With DFT-r2SCAN, we obtain for Co4Mn2GeSb in R-3m (remark: doubtful: it includes the strain energy of another functional's geometry) a formation energy of -0.22 eV per atom.

With revTPSS, we obtain for ZrTiGe2 in R-3m (+1.6% uniaxial strain along [0001]) an electronic density of states near the Fermi level (within about 0.2 eV) of 0.281 states/eV per atom and a ⟨vF⟩ of 3.860 10⁵ m/s.

With rev-vdW-DF2, we obtain for WCr3O12 in Pm a formation energy of -1.79 eV per atom.

Calculations on MgAlCH in P4/mmm (uniaxial strain ∥ [110]: +1.5%) with DFT-PBEsol yield a lowest ω_opt(Γ) (< 0 if imaginary) of 179.6 cm⁻¹.

With optB88-vdW, we obtain for Ti2ZrSr3O9 in P-3m1 (strained +2.25% in shear between [11-20] and [0001]) an electron band mass of 0.62 m0.

With MEAM (force field), we obtain for FeCo in P-6m2 (biaxially strained by -1% in the (0001) plane) an average volume per atom of 11.3 Å³ per atom. In experiments on unstrained FeCo (Pm-3m), the volume is 11.66 Å³/atom (diffraction).

Calculations on ZnCdSe2 in R3m (biaxially strained by +1.5% in the (0001) plane) with DFT-PBEsol (remark: without LO-TO splitting) yield a highest phonon wavenumber at q = 0 (without LO–TO splitting) of 209 cm⁻¹.

Calculations on ε-FeSi (uniaxial strain ∥ [111]: -1.6%) with GW (G₀W₀@PBEsol) (remark: doubtful: the gap is so narrow that the bands may be crossed or inverted) yield a calculated band gap of 0.14 eV. Measurements on unstrained FeSi (ε, B20, P213) find a band gap of 0.06 eV.

Calculations on WC-type HfN with DFT-PBE yield an electronic density of states near the Fermi level (within about 0.2 eV) of 0.791 states/eV per atom, a ⟨vF⟩ of 3.340 10⁵ m/s and an energy difference ΔE vs. the rock salt (B1) structure of 386.2 meV/atom.

With DFT-r2SCAN, we obtain for Al2FeBa2O6 in C2/m a largest local magnetic moment (spin contribution) of 3.660 μB.

Calculations on Pt3S4 in Fd-3m with DFT-PBEsol yield an average volume per atom of 17.5 Å³ per atom.

Calculations on Al5C3N in P63/mmc (uniaxial strain ∥ [0001]: +1%) with DFT-PBEsol yield an electron band mass of 0.35 m0.

Calculations on TaAlSr2O6 in P4/mmm (biaxially strained by +0.75% in the (110) plane) with DFT-PBEsol (remark: doubtful) yield an electron band mass of 0.40 m0.

Calculations on FeSi-type MnSi (biaxially strained by +1% in the (001) plane) with DFT-PBE yield an average volume per atom of 11.8 Å³ per atom. In the lab, unstrained MnSi (P213) shows a volume of 11.82 Å³/atom (diffraction).

With DFT-PBE, we obtain for AlGa7N8 in P3m1 (+2% (0001) biaxial strain, out-of-plane dimension fixed) a calculated band gap of 1.87 eV.

Calculations on NbVLi2O6 in R3 with PET-OMat-S (machine-learned potential) yield a bulk modulus K of 98 GPa.